DFT results

crystal, space group, theory, volume [Å³/atom], experimental value
Y2Se3Br, Immm, rev-vdW-DF2, 27.9, -
Tl2SiSe3, P-1, r2SCAN+rVV10, 28.5, -
Th3Pd5, P-62m, DFT-r2SCAN, 21.9, volume 21.57 Å³/atom (diffraction)
Li3IrH2, P-3m1, DFT-r2SCAN, 9.4, -
PbScO2F, P4mm, DFT-r2SCAN, 14.6, -
K2PtBr4, P4/mmm, DFT-r2SCAN, 34.0, -
NaMgPO4, I-4, DFT-r2SCAN, 14.0, "NaMgPO4 (P212121): volume 10.93 Å³/atom (293 K, diffraction)"
LuZrGe, I4/mmm, DFT-r2SCAN, 21.8, -
NaWO3(OH)·H2O, P21, r2SCAN+rVV10, 9.8, -
SrSn2P2, R-3m, DFT-r2SCAN, 26.2, -
ZnInN, P4/nmm, r2SCAN+rVV10, 17.3, -
YZnAlSi, Pmm2, DFT-r2SCAN, 19.4, -